Formula & Space group & System & Theory & Remark & Result & expt. \\
\hline
Ga$_2$AlSb$_3$ & I$\bar{4}$m2 & - & PBE & - & calculated band gap 0.2 eV & - \\
V2CrN3 & Immm & - & SevenNet-l3i5 (machine-learned potential) & - & formation energy -0.8 eV/atom & - \\
Pb$_6$HgZnSe$_8$ & P2/m & -1.2% biaxial strain in the (001) plane & GFN1-xTB (tight binding) & - & volume 25 Å³/atom & - \\
Na$_6$Cl$_5$I & Cmmm & +1.5% biaxial strain in the (001) plane, other dimensions held & PET-MAD-S 1.6 (machine-learned potential) & - & energy relative to the unstrained cell 2.086 meV/atom; mean in-plane stress, positive in tension 0.875 GPa & - \\
Zr$_5$AlSiC$_3$ & R3m & - & SevenNet-l3i5 (machine-learned potential) & - & volume 16 Å³/atom & - \\
rhombohedral diindium trioxide & - & - & LAK & - & calculated smallest direct gap 2.132 eV & In2O3 (Ia-3): band gap 2.6 eV \\
NaCl-type yttrium monobismuthide & - & - & r2SCAN & - & volume 32 Å³/atom & - \\
Mg$_5$ZnO$_6$ & C2/m & -3.6% uniaxial strain along [100] & GLLB-SC & - & hole mass (harmonic mean over directions) 2.103 m_e & - \\
Ca$_2$ZrVS$_6$ & P$\bar{3}$m1 & - & PBE & - & volume 23 Å³/atom & - \\
K$_4$Na$_4$SiGe$_3$As$_8$ & C2 & -3.6% biaxial strain in the (001) plane & PBE0@PBE & - & calculated smallest direct gap 2.131 eV & - \\
In$_3$Al$_3$N$_4$As$_2$ & P3m1 & - & r2SCAN & - & lattice constant a 3.622 Å; lattice constant c 17.73 Å; density 5.203 g/cm³; mean distance to the nearest neighbour 2.112 Å; shortest distance from As to its first shell of neighbours 2.337 Å; longest distance from As to its first shell of neighbours 2.638 Å & - \\
strontium hafnium selenide & P4mm & - & AM05 & doubtful: the gap is so narrow that the bands may be inverted & hole mass (harmonic mean over directions) 0.616 m_e & - \\
CrFeZn$_2$ & P4/mmm & - & PET-OMat-S (machine-learned potential) & not the ground state & elastic constant C11 89.63 GPa; elastic constant C12 123.7 GPa; elastic constant C13 83.39 GPa; elastic constant C33 143.6 GPa; elastic constant C44 93.46 GPa & - \\
PbZnS$_2$ & R$\bar{3}$m & at 4 GPa & PW91 & - & volume 20 Å³/atom & - \\
CsInCl2 & Cmcm & - & HSE06 & - & calculated band gap 2.7 eV & - \\
Ga$_3$AlP$_2$As$_2$ & Cm & - & HSE06@PBE & - & calculated band gap 2.1 eV & - \\
ScZnInO$_4$ & R3m & -1.6% uniaxial strain along [11-20] & PBEsol & - & energy relative to the unstrained cell 1.473 meV/atom; uniaxial stress, positive in tension -2.359 GPa & - \\
Ba$_2$HfTe$_4$ & I4/mmm & - & PET-OMat-S (machine-learned potential) & - & formation energy -1.3 eV/atom & - \\
magnesium telluride & F$\bar{4}$3m & - & PBE & - & electron effective mass 0.17 m_e & - \\
AgCuCl2 & P3m1 & +3.6% biaxial strain in the (0001) plane & r2SCAN & - & electron effective mass 0.28 m_e & - \\
rock-salt VC & Fm-3m & - & LDA & - & volume 9 Å³/atom & volume 9.14 Å³/atom (diffraction) \\
MoAg & P4/mmm & - & PBEsol & - & formation energy 0.5 eV/atom & - \\
MoSi2-type Au$_2$Al & I4/mmm & -3% uniaxial strain along [001] & PET-OMat-S (machine-learned potential) & - & volume 17 Å³/atom & - \\
Ga2AlAs3 & P3m1 & - & GW (G₀W₀@PBE) & - & calculated smallest direct gap 1.238 eV & - \\
CdZnTe2 & P3m1 & - & PBE0 & - & calculated band gap 2.2 eV & - \\
Hg2Zn3S4Se & R3m & - & Stillinger-Weber (force field) & - & lowest optical phonon at the zone centre (negative if imaginary) 36.70 cm⁻¹ & - \\
FeNiAl12 & Amm2 & - & PBE & - & lattice constant a 8.771 Å; lattice constant b 7.492 Å; lattice constant c 6.486 Å & - \\
CaPb$_3$I$_8$ & - & two-dimensional structure & PBE & - & lattice constant a 9.299 Å; mean distance to the nearest neighbour 3.213 Å; height between the outermost atoms 3.744 Å; shortest distance from Pb to its first shell of neighbours 3.272 Å; longest distance from Pb to its first shell of neighbours 3.272 Å & - \\
Au4Pb2P3Sb & Cm & -1% uniaxial strain along [100] & PBEsol & - & volume 23 Å³/atom & - \\
YLaCo$_2$Si$_2$ & P4mm & at 2 GPa & PBEsol & - & density of states within about 0.2 eV of the Fermi level 0.777 states/eV per atom & - \\
PdMn$_2$O$_4$ & Pbam & - & PBE+U & - & formation energy -1.6 eV/atom & - \\
SnSi2Ge3 & I-4m2 & +2.4% shear strain between [100] and [001] & PBE & - & energy relative to the unstrained cell 2.347 meV/atom; shear stress 1.277 GPa & - \\